DFT results

GGA-PBEsol predicts that platinum nickel germanide (PtNiGe2) in No. 11 has a calculated band gap of 0.00 eV.

GGA-PBE gives hexagonal Ta5Si3 in P63/mcm (+2% biaxial strain in the (0001) plane, other dimensions held) a calculated band gap of 0.00 eV. Experimentally, unstrained Ta5Si3 (hexagonal, P63/mcm) has a band gap of 0 eV (metallic, no gap).

GLLB-SC gives 2H-tungsten disulfide a calculated band gap of 1.53 eV. Measurements on WS2 (P63/mmc) find a band gap of 1.4 eV (indirect, bulk).

r²SCAN gives hafnium niobium titanium carbide (Hf2NbTi3C6) in No. 12 a calculated band gap of 0.00 eV.

PBE0@PBE gives GaSeTeTl in No. 132 a calculated band gap of 1.13 eV.

optB88-vdW gives GeMoSi3W in No. 6 a calculated band gap of 0.00 eV.

SCAN predicts that δ-AuSn in P63/mmc (+3% biaxial strain in the (10-10) plane) has a calculated band gap of 0.00 eV. As measured, unstrained AuSn (B8_1, P63/mmc) has a band gap of 0 eV (a metal, no gap).

r²SCAN predicts that AgAs2CuS2 in No. 31 ((001) biaxial strain, ε = -0.5%) (remark: doubtful: so small a gap may close between the k-points) has a calculated band gap of 0.08 eV.

HSE06@PBE predicts that sodium indium selenide (NaInSe2) in No. 166 (-1.2% [1-100] uniaxial strain) has a calculated band gap of 1.73 eV.

GGA-PBEsol gives Al5PAs4 in I-4 (-4.5% biaxial strain in the (001) plane, other dimensions held) a calculated band gap of 1.01 eV.

GW (G₀W₀@PBE) gives indium gallium aluminum nitride (InGaAl2N4) in No. 156 a calculated band gap of 2.16 eV.

r2SCAN+D4 predicts that willemite-II silicon nitride (strained +1.12% in shear between [001] and [110]) has a calculated band gap of 4.70 eV. When unstrained Si3N4 (c (cubic), Fd-3m) is measured, the band gap is 4.8 eV.

HSE06@PBE predicts that SrAgOF in P4/nmm (at 2 GPa) has a calculated band gap of 1.60 eV.

LAK gives SiGe in P3m1 (at 2 GPa) a calculated band gap of 0.96 eV. Measurements on Si0.5Ge0.5 (alloy, amorphous) find an optical gap of 1.45 eV (film, hydrogenated a-Si,Ge:H, about 50 at.% Ge, glow discharge, Tauc plot).

r²SCAN predicts that a 2D slab of molybdenum diselenide (constrained to the MoS2 lattice) has a calculated band gap of 1.59 eV.

GGA-PBE gives Sc2FeO3S in P-6m2 (spins ferromagnetic) a calculated band gap of 0.00 eV.

optB88-vdW predicts that AlBiLaO6Sc in No. 146 (strained +5.4% in shear between [11-20] and [1-100]) has a calculated band gap of 2.42 eV.

LDA gives Ge5Si3 in No. 156 (+1.6% [1-100] uniaxial strain) (remark: doubtful: the gap is so narrow that the bands may be crossed or inverted) a calculated band gap of 0.03 eV.

GGA-PBEsol gives GeSi7C8 in P3m1 (+1% uniaxial strain along [0001]) a calculated band gap of 1.80 eV.

HSE06@PBE gives vacancy-ordered double perovskite cesium hafnium chloride (constrained to the Cs2GeCl6 lattice) a calculated band gap of 5.79 eV. When unstrained Cs2HfCl6 (Fm-3m) is measured, the optical gap is 5.6 eV (powder, photoluminescence excitation maximum of the intrinsic 375 nm emission).

WC predicts that Mo3Ag in P2/m has a calculated band gap of 0.00 eV.

rev-vdW-DF2 predicts that WMoTe4 in P-6m2 (+3% biaxial strain in the (0001) plane) has a calculated band gap of 0.46 eV.

HSE06@PBE gives ilmenite-type lithium tantalate a calculated band gap of 6.26 eV. Experimentally, LiTaO3 (R3c) has a band gap of 4.7 eV.

LAK predicts that tantalum molybdenum carbide (TaMoC2) in No. 187 has a calculated band gap of 0.00 eV.